With PBEsol, we obtain for MgCd3S4 in R3m (-4.5% biaxial strain in the (10-10) plane, other dimensions held) an E_strained − E_unstrained of 44.64 meV per atom and an average of the two in-plane principal stresses (tension taken as positive) of -7.151 GPa.

With r2SCAN+D4, we obtain for Ca4Cu4SbAs3 in I4mm (at 5 GPa) a DOS near EF (about ±0.4 eV) of 0.093 states/eV per atom.

Calculations on Y4AgZn in P4/mmm with r2SCAN yield a ρ(300 K) of 107.8 uOhm cm.

Calculations on cubic lanthanum iron oxide with MS-PBEl yield a cell volume per atom of 11.7 Å3/atom. In the lab, LaFeO3 (Pnma) shows a volume of 12.14 Å³/atom (275 K, diffraction).